Calculated properties

A neutral Si vacancy (site 2 of 3) in Si3C (Imm2) (40-atom cell, Si-rich) was studied in SevenNet-0 (machine-learned potential) (remark: doubtful: it relaxed to a cell whose proportions differ from the given one's by over 8%), where its formation energy equals 1.27 eV. the (1 0 0) GaIn2As3 surface (#119) (6.3 Å thick film) was studied in DFT (PBE) (remark: doubtful: it includes the strain energy of another functional's geometry), where its surface energy equals 0.50 J/m². A nanosheet of ordered GeS0.5Se0.5 (#11) (1L nanosheet) was studied in LAK, where its electron affinity equals 3.04 eV. the (10-10) stage-1 LiC6 surface (14.9 Å thick film) was studied in DFT-LDA, where its work function equals 5.73 eV. Within WC, I substituting for Te (3-fold site) in a sheet of GeIn2Te4 (1 in 16) (remark: doubtful) is found to have a work function of 4.97 eV. Within BLYP, a neutral Si vacancy (VSi) in GeSi2C2Sn (#119) (30-atom supercell, referenced to the pure elements) (remark: doubtful: it includes the strain energy of another functional's geometry) is found to have a formation energy of 0.05 eV. Within DFT (PBE), C54 TiSi2 is found to have a density of states within about 0.4 eV of the Fermi level of 0.361 states/eV per atom. Within DFT (PBE), the (1 0 0) NbScB2 surface (#31) (7.9 Å thick film) is found to have a mean distance to the nearest neighbour of 2.063 Å, a distance between the film's outermost nuclei of 6.693 Å and a shortest distance between two atoms of 1.733 Å. the (11-20) ordered AlP0.5Sb0.5 surface (#160) (16.6 Å thick film) was studied in DFT (PBE), where its ionization potential equals 4.74 eV. Within DFT (PBE), NiCoFe (#107) is found to have a density of states within about 0.4 eV of the Fermi level of 1.073 states/eV per atom, a spin polarisation near the Fermi level of -62.36 % and a largest spin moment on one atom of 2.629 μB. the (1 0 0) Al4Ba surface (#139) (11.3 Å thick film) was studied in WC, where its density of states within about 0.2 eV of the Fermi level equals 0.427 states/eV per atom. the (0 0 1) anatase-type ZrO2 surface (5.4 Å thick film) was studied in HSE06@PBE, where its calculated band gap equals 5.50 eV. In the lab, bulk ZrO2 (phase not stated) shows a band gap of 5.8 eV (indirect). Within MACE-MPA-0 (machine-learned potential), TiSn2SiO8 (#6) is found to have a bulk modulus of 197 GPa. Cl replacing Te (ClTe) in NiAs-type ZrTe (1 in every 18 substituted) was studied in DFT (PBE), where its substitution energy equals 0.69 eV. Within DFT (PBE), a neutral Zr vacancy (VZr) in ordered Hf0.5Zr0.5O2 (#115) (24-atom supercell, referenced to the pure elements) is found to have a formation energy of 15.98 eV. Within PBE+D3(BJ), Cl replacing S (ClS) (next to 3 Mo) in MoTaS4 (#187) (doped with 25% chlorine) is found to have a lattice constant a of 3.229 Å, a lattice constant c of 12.12 Å, a mean distance from the doped site to its 3 nearest neighbours of 2.551 Å and a change in volume per atom of 1.126 %. Within DFT (PBE), the (1 0 0) Mo2Ta2CN surface (#119) (8.7 Å thick film) is found to have a work function of 3.61 eV. Al3GaAs2SbP (#6) was studied in SevenNet-0 (machine-learned potential), where its formation energy equals -0.40 eV per atom. MgGeO3 (C2/m) was studied in B3LYP, where its calculated widest gap near the Fermi level equals 4.800 eV and its calculated gap between filled and empty levels equals 4.800 eV. Experimentally, MgGeO3 (Pbca) has an optical gap of 5.68 eV (polycrystal, 295 K, diffuse reflectance). Within DFT-LDA, the (010) surface of TiTaGe2 (Amm2) (6.0 Å film) is found to have a density of states within about 0.2 eV of the Fermi level of 0.904 states/eV per atom. A neutral Ge antisite on the Si site (GeSi) in ordered Si0.5Ge0.5 (#164) (36-atom host supercell) was studied in DFT (PBE), where its mean outward shift of the defect site's first shell of neighbours equals 0.043 Å and its largest shift of a host atom equals 0.049 Å. Sn replacing As (SnAs) (site 1 of 2) in Al3As2Sb (#156) (1 in every 8 substituted) was studied in DFT (PBE), where its substitution energy equals 1.88 eV. Within r2SCAN meta-GGA, IrMo3O8 (#10) is found to have a calculated band gap of 0.00 eV. Within PW91, Se replacing As (SeAs) in GaIn2P2As (#156) (1 in every 4 substituted) (remark: doubtful: it includes the strain energy of another functional's geometry) is found to have a substitution energy of 0.06 eV. Ge4OS3 (#6) was studied in rev-vdW-DF2, where its lattice constant a equals 4.426 Å, its lattice constant b equals 3.513 Å, its lattice constant c equals 10.19 Å and its β of the conventional cell equals 92.94 °. Within DFT (PBEsol), ZrCr3Al2C2 (P3m1) is found to have a density of states within about 0.4 eV of the Fermi level of 0.738 states/eV per atom. Within DFT (PBEsol), Ga replacing In (GaIn) in PbInCo3S2 (#166) (1 in every 4 substituted) is found to have a lattice constant a of 5.290 Å, a lattice constant c of 13.33 Å, a mean distance from the doped site to its 6 nearest neighbours of 2.604 Å and a change in volume per atom of -1.226 %. TiHg2Se4 (#5) was studied in r2SCAN meta-GGA, where its lattice constant a equals 8.249 Å, its lattice constant b equals 11.54 Å, its lattice constant c equals 5.833 Å, its density equals 6.467 g/cm³, its mean distance to the nearest neighbour equals 2.489 Å and its mean distance from Ti to its 4 nearest neighbours equals 2.410 Å. Within SevenNet-0 (machine-learned potential), Co3Fe (#10) is found to have a lowest optical phonon at the zone centre (negative if imaginary) of 98.29 cm⁻¹. Within DFT (PBEsol), Ir3Ge7-type Mo3Sb7 is found to have a lattice constant a of 9.542 Å. Experiment gives Mo3Sb7 (Im-3m) a = 9.569 Å (cubic Ir3Ge7-type, 300 K, powder X-ray diffraction). The (010) surface of Ga2Al3P3As2 (Cm) (3.9 Å film) was studied in DFT (PBEsol), where its surface energy equals 0.70 J/m². Within WC, a (001) thin film of Cu4Ni (~11 Å thick ({311} of the parent cubic lattice)) is found to have a density of states within about 0.2 eV of the Fermi level of 0.505 states/eV per atom.